Computed values

At the vdW-DF level, AlMoSb (I4mm) shows a mean atomic volume of 18.3 Å³ per atom.
At the r²SCAN level, HfV3CN3 (Amm2) shows a mean atomic volume of 9.6 Å³ per atom.
At the r²SCAN level, Sc2FePd (P4/mmm) shows a mean atomic volume of 16.3 Å³ per atom.
At the SevenNet-0 (machine-learned potential) level, Al₅As₅GaSb (P3m1) (ε_biax = -1.5% in the (0001) plane) shows a mean atomic volume of 24.1 Å³ per atom.
According to HSEsol, Ba₄BiOP (I4mm) has a mean atomic volume of 33.8 Å³ per atom.
According to r²SCAN+SOC, PSeZr (Immm) has a mean atomic volume of 19.4 Å³ per atom.
According to PBEsol, MoTa₂V (Fm-3m) has a mean atomic volume of 15.9 Å³ per atom.
According to PBEsol, AgIr2Cu (P4/mmm) has a mean atomic volume of 14.1 Å³ per atom.
At the PBEsol level, CSiTi₂ MAX phase (ε_biax = +1% in the (0001) plane) shows a mean atomic volume of 12.8 Å³ per atom.
At the GAM level, MoW2Ru3Ni6 (C2/m) shows a mean atomic volume of 12.7 Å³ per atom.
According to HISS+SOC, LaNNi₂P (Cmcm) has a mean atomic volume of 13.5 Å³ per atom.
At the HSE06 level, MgFeGa (I4mm) (remark: not the ground state; doubtful) shows a mean atomic volume of 16.7 Å³ per atom.
At the MS-B86bl level, Co₂W (Cmcm) shows a mean atomic volume of 11.8 Å³ per atom.
According to LAK, InAl4P5 (I-4) has a mean atomic volume of 21.8 Å³ per atom.
At the OFR2 level, YPd (Cmcm) (+1.2% uniaxial strain along [010]) shows a mean atomic volume of 21.8 Å³ per atom.
At the PBEsol level, ordered Sc₀.₅In₀.₅N (P4/nmm) (ε_biax = +1.5% in the (001) plane) shows a mean atomic volume of 12.1 Å³ per atom.
At the rVV10 level, CuNi4AlP (P4/mmm) shows a mean atomic volume of 12.0 Å³ per atom.
At the PBEsol level, In2B5P3As4 (R3m) shows a mean atomic volume of 15.7 Å³ per atom.
According to LDA, SrSeO4 (I41/a) has a mean atomic volume of 13.2 Å³ per atom. In experiments on SrSeO4 (P21/c), the volume is 14.52 Å³/atom (diffraction).
According to r²SCAN, Ir₂Pt (P-3m1) has a mean atomic volume of 14.6 Å³ per atom.
At the LAK level, AgAlSeTe (Cc) shows a mean atomic volume of 29.0 Å³ per atom.
According to vdW-DF-cx, Bi₂O₆Sr (P-31m) has a mean atomic volume of 16.6 Å³ per atom. In experiments on it, the volume is 15.77 Å³/atom (diffraction).
According to HSE06, Al₂NiSrZn (I4mm) has a mean atomic volume of 19.6 Å³ per atom.
At the optB86b-vdW level, Bi₂O₇Te₂ (C2/m) shows a mean atomic volume of 16.1 Å³ per atom.